Task: estimate the r2SCAN meta-GGA result for Ni2CoSe4 (space group Imma).
Answer: unscreened plasma energy of the conduction electrons 3.04 eV, minimum unscreened plasma energy over polarizations 2.98 eV, first (lowest) plasmon energy 20.84 eV, localised surface plasmon Q factor (−ε1/ε2) for 633 nm light 0.02, αs (opaque sample) 44 % and T_vis of a 10 nm film 26 %

Task: estimate the r2SCAN+rVV10 result for RaHfAs2 (space group R-3m).
Answer: interband imaginary permittivity ε″ at 0.5 eV 4.1, interband imaginary permittivity ε″ at 0.75 eV 7.1, interband imaginary permittivity ε″ at 1 eV 11, interband imaginary permittivity ε″ at 1.25 eV 16, interband imaginary permittivity ε″ at 1.5 eV 16 and interband imaginary permittivity ε″ at 2 eV 12

Task: estimate the r2SCAN meta-GGA result for YCuAu (space group Cmcm).
Answer: single-crystal elastic constant C11 118 GPa, single-crystal elastic constant C12 62.5 GPa, single-crystal elastic constant C13 68.8 GPa, single-crystal elastic constant C22 182 GPa, single-crystal elastic constant C23 77.1 GPa and single-crystal elastic constant C33 127 GPa

Q: What does r2SCAN meta-GGA give for TiZnIn2 (space group P4/mmm)?
A: The formation enthalpy is -0.17 eV per atom.

Task: estimate the r2SCAN meta-GGA result for Sr2Cu3AuAs4 (space group P-4m2).
Answer: As 4p PDOS per atom integrated over occupied states 4.2 and band center ε_4p − EF of occupied As states -3.39 eV

Task: estimate the r2SCAN shifted to the HSE06 gap result for MgGaAlS4 (space group I-4).
Answer: photon energy at which the direct absorption coefficient reaches 1 μm⁻¹ 4.29 eV, calculated absorption onset energy minus bandgap 0.06 eV, photon energy at which the direct absorption coefficient reaches 10 μm⁻¹ 4.74 eV, α at 589 nm (direct transitions only) 0.00 per μm and limiting efficiency of a 0.5-micrometre-thick solar cell based on the direct absorption spectrum 0.0 %

Task: estimate the r2SCAN meta-GGA result for FeRuRh2 (space group I4/mmm).
Answer: Vzz at the Fe nucleus 1.79 ×10²¹ V/m², EFG asymmetry parameter η at the Fe site 0.11, Vzz at the Ru nucleus 1.50 ×10²¹ V/m², EFG asymmetry parameter η at the Ru site 0.13, Ru NQCC (absolute value) 16.7 MHz and highest-frequency Ru NQR line 4.99 MHz

Q: What does r2SCAN meta-GGA give for NdNi2Sb2 (space group I4/mmm)?
A: The average net Bader charge per Nd atom is 1.53 e, the average net Bader charge per Ni atom is -0.31 e and the average net Bader charge per Sb atom is -0.45 e.

Q: What does HSE06 hybrid DFT give for AmSe (space group Fm-3m)?
A: The calculated spin-resolved band gap (one channel) is 3.01 eV.

Task: estimate the r2SCAN meta-GGA result for Ba3Zr2O6 (space group I4/mmm).
Answer: Vzz at the Zr nucleus 8.20 ×10²¹ V/m², EFG asymmetry parameter η at the Zr site 0.00, Zr NQCC (absolute value) 34.9 MHz and highest-frequency Zr NQR line 10.5 MHz

Q: What does r2SCAN+U give for Mn3Ti3Sb2O16 (space group P1)?
A: The net magnetic moment μ is 0.46 μB/atom.

Q: What does r2SCAN meta-GGA give for Sr2Ag3In (space group Cm)?
A: The ⟨V_Bader⟩(Sr) is 20.9 Å^3, the ⟨V_Bader⟩(Ag) is 29.0 Å^3 and the ⟨V_Bader⟩(In) is 30.7 Å^3.

Task: estimate the r2SCAN meta-GGA result for Sc2IrPt (space group P4/mmm).
Answer: DOS at the Fermi level (SOC included) 0.43 per eV per atom and atomization energy per atom with SOC 6.06 eV per atom

Task: estimate the r2SCAN+U result for Ba5Cr3O13 (space group P21).
Answer: average volume per atom 17.6 Å3/atom

Q: What does r2SCAN+rVV10 give for NbSe3 (space group P21/m)?
A: The Drude plasma frequency is 1.26 eV, the RMS Fermi velocity is 2.77 ×10⁵ m/s, the product of electrical resistivity ρ and carrier mean free path λ is 94.6 ×10⁻¹⁶ Ω m², the lowest plasma frequency ωp is 0.77 eV, the ωp,max is 1.87 eV and the figure of merit ρλ along the optimal transport axis is 48.6 ×10⁻¹⁶ Ω m².

Task: estimate the r2SCAN+rVV10 result for Ag2AuPSe4 (space group I-4).
Answer: n-type DOS effective mass 0.057 m₀, effective DOS Nc (T = 300 K) 3.4e+17 cm⁻³, gap to the next-higher conduction band 1.85 eV, effective mass of a hole (m*h) 0.81 m₀, density of states effective mass of holes 3.6 m₀ and Nv at 300 K 1.7e+20 cm⁻³

Task: estimate the r2SCAN meta-GGA result for CaNbF6 (space group C2/m).
Answer: width of the fully spin-polarized energy window below the VBM 5.49 eV and absolute difference between majority- and minority-spin CBM energies 0.45 eV

Task: estimate the r2SCAN meta-GGA result for Pt2Au13 (space group P-1).
Answer: orbital-resolved DOS at EF for Pt 5d (eV⁻¹ per Pt atom) 0.42 and orbital-resolved DOS at EF for Au 5d (eV⁻¹ per Au atom) 0.085

Q: What does r2SCAN+rVV10 give for the 57Fe Mössbauer spectrum of K4FeP2S8 (space group P-1)?
A: The isomer shift (IS) at the Fe site relative to α-Fe is 0.41 mm/s, the Mössbauer quadrupole splitting of iron is 0.83 mm/s, the Vzz at the Fe nucleus is 4.92 ×10²¹ V/m², the EFG asymmetry parameter η at the Fe site is 0.24 and the m_spin(Fe, atomic sphere) is 1.94 μ_B.

Q: What does r2SCAN+rVV10 give for KTlCu2Cl6 (space group R-3)?
A: The n-type DOS effective mass is 0.45 m₀, the effective DOS Nc (T = 300 K) is 7.5e+18 cm⁻³, the gap to the next-higher conduction band is 3.85 eV, the effective mass of a hole (m*h) is 5.9 m₀, the density of states effective mass of holes is 12 m₀ and the Nv at 300 K is 1.1e+21 cm⁻³.

Q: What does r2SCAN meta-GGA give for UFeGa (space group P-62m)?
A: The ratio of absorption cross-section to particle volume for a small sphere suspended in water at wavelengths of 400 to 700 nm is 14 μm²/μm³ and the ratio of absorption cross-section to particle volume for a small sphere suspended in water at wavelengths of 700 to 1350 nm is 4.1 μm²/μm³.

Task: estimate the r2SCAN meta-GGA result for WCr2Si6 (space group C222).
Answer: nearest-neighbour spacing d(Si–Si) 2.43 Å, minimum chromium–silicon bond distance d_min 2.44 Å and minimum tungsten–silicon bond distance d_min 2.55 Å

Q: What does r2SCAN+rVV10 shifted to the HSE06 gap give for YCuMnTe3 (space group Cmcm)?
A: The long-wavelength index of refraction is 3.16, the high-frequency dielectric constant is 9.99, the refractive index at 589 nm is 3.69, the long-wavelength birefringence is 0.465, the optical birefringence at 589 nm is 0.808 and the photon energy at which the direct absorption coefficient reaches 1 μm⁻¹ is 0.84 eV.

Q: What does r2SCAN meta-GGA give for ScMg3Ag (space group C2/m)?
A: The unscreened plasma energy of the conduction electrons is 3.64 eV, the minimum unscreened plasma energy over polarizations is 3.32 eV, the first (lowest) plasmon energy is 10.94 eV, the localised surface plasmon Q factor (−ε1/ε2) for 633 nm light is 0.43, the αs (opaque sample) is 33 % and the T_vis of a 10 nm film is 26 %.

Q: What does r2SCAN meta-GGA give for Fe3Te4 (space group R-3)?
A: The bulk modulus B0 is 35 GPa.

Task: estimate the HSE06 hybrid DFT result for Ag4FeF8 (space group C2/m).
Answer: largest magnitude of the magnetisation integrated over one Fe-centred atomic sphere 4.10 μ_B, largest magnitude of the magnetisation integrated over one Ag-centred atomic sphere 0.28 μ_B and largest magnitude of the magnetisation integrated over one F-centred atomic sphere 0.13 μ_B

Task: estimate the r2SCAN+rVV10 result for Cs2KCu2Cl6 (space group C2/m).
Answer: formation enthalpy -1.59 eV per atom

Task: estimate the r2SCAN+U result for hexagonal TlNiF3.
Answer: single-crystal elastic constant C11 112 GPa, single-crystal elastic constant C12 52.6 GPa, single-crystal elastic constant C13 54.7 GPa, single-crystal elastic constant C33 125 GPa and single-crystal elastic constant C44 32.1 GPa

Task: estimate the r2SCAN meta-GGA result for YSc2RhGa3Ge2 (space group Amm2).
Answer: product of resistivity and electron mean free path along the least favourable axis 37.2 ×10⁻¹⁶ Ω m²

Task: estimate the r2SCAN meta-GGA result for LaCo4Ga (space group P6/mmm).
Answer: maximum local spin magnetic moment μ_spin within a sphere 1.78 μ_B
Experiment gives LaCo4Ga (alloy, P6/mmm) an ordered moment of 0.6 μB (for Co, 293 K, neutron powder diffraction).

Task: estimate the r2SCAN meta-GGA result for Ga6Ge5 (space group R-3c).
Answer: CIELAB lightness L* 84, a* 2, CIE b* -1 and CIELAB chroma C* 2

Task: estimate the r2SCAN+U result for TlFe(PO4)2 (space group I-4m2).
Answer: average electron effective mass 16.00 m₀